Simulation summary

[SCAN] Cu2SnTe3 (space group Imm2), at 1.5 GPa: density of states within about 0.2 eV of the Fermi level = 0.097 states/eV per atom
[PBEsol] GaSb (space group Pa-3): energy of formation = -0.04 eV per atom [measured: GaSb (F-43m): formation enthalpy = -41.8 kJ/mol (298 K)]
[HISS] HgPb3S4 (space group P4/mmm): bulk modulus = 57 GPa
[HSE06] ZnInF6 (space group R-3): computed band gap = 0.00 eV
[LDA] CIN (space group R3m), at 2 GPa (remark: without LO-TO splitting): top optical phonon = 2158 cm⁻¹ [measured: CIN (R3m) at ambient pressure: highest zone-centre phonon = 2172 cm⁻¹ (78 K, Raman)]
[PBEsol] Cu2ZnHfS2Te2 (space group Fmm2), at 4 GPa (remark: without LO-TO splitting): top optical phonon = 380 cm⁻¹
[LDA] GaInLi2Se4 (space group I-4), at 8 GPa: volume = 20.4 Å³ per atom
[PET-OMAD-S (machine-learned potential)] LaNaSe4Sr2 (space group P2/m), -0.5% equibiaxial strain in (001): volume = 28.7 Å³ per atom